Calculated properties

PBEsol gives beta-LiPb (Pm-3m) (-2.4% uniaxial strain along [110]) a cell volume per atom of 21.3 Å³/atom. Experimentally, unstrained LiPb (Pm-3m) has a volume of 21.84 Å³/atom (diffraction).
PBE predicts that Cu4OS (P-43m) (+2% uniaxial strain along [111]) has an E_strain of 0.259 meV/atom.
PET-OMat-S (machine-learned potential) predicts that Ni5Te8 (P-3m1) (+1.6% biaxial strain in the (11-20) plane) has an E_strain of 3.313 meV/atom and an average in-plane normal stress (+ tensile, − compressive) of 1.479 GPa.
GFN1-xTB (tight binding) gives 4H-CSi (P63mc) (+0.75% biaxial strain in the (0001) plane) an E_strain of 1.926 meV/atom and an average in-plane normal stress (+ tensile, − compressive) of 3.592 GPa.
PBE predicts that hexagonal diamond Si (+1% biaxial strain in the (10-10) plane) has an effective mass of electrons of 0.28 mₑ. As measured, unstrained Si (phase not stated) has an electron mass of 0.19 m_e (smallest effective mass).
PBEsol predicts that GaHg2K (F-43m) (on the lattice of KIn2Ga) (remark: without LO-TO splitting) has a top zone-centre optical mode of 156 1/cm.
PET-MAD-S 1.6 (machine-learned potential) predicts that AlAsGaSb (P3m1) has an elastic stiffness c44 of 27.67 GPa, a Voigt-Reuss-Hill Poisson ratio ν_VRH of 0.258, an empirically estimated Vickers hardness of 4.901 GPa, an aggregate compressional wave velocity V_P of 4.623 km/s, a transverse acoustic velocity v_T in polycrystalline form of 2.640 km/s and an elastic Debye temperature θ_D of 294.2 K.
PET-MAD-S 1.6 (machine-learned potential) gives Al5As7In2 (I-4m2) (+1.5% biaxial strain in the (110) plane) a cell volume per atom of 24.7 Å³/atom.